Simulation summary

## Co2NiSi6 [No. 12], C2/m order
r²SCAN results
density of states N(E) averaged over approximately E_F ± 0.4 eV: 0.217 states/eV per atom

## La2VOs2B2 [No. 15]
GGA-PBE results
V/N: 16.9 Å^3/atom

## boron nitride (BN) [No. 187], +0.75% shear strain between [1-100] and [0001]
HSE03 results
calculated electronic band gap: 5.43 eV
experiment: unstrained BN (P-6m2): optical gap = 6.04 eV (deep-UV cryogenic micro-photoluminescence of the exciton)

## Li3Ga [No. 225], +1% uniaxial strain along [111], other dimensions held
GGA-PBE results
density of states N(E) averaged over approximately E_F ± 0.2 eV: 0.403 states/eV per atom
average electron speed at the Fermi level: 8.038 10⁵ m/s
strain energy: 0.311 meV per atom
longitudinal stress in uniaxial tension (+) or compression (−): 0.606 GPa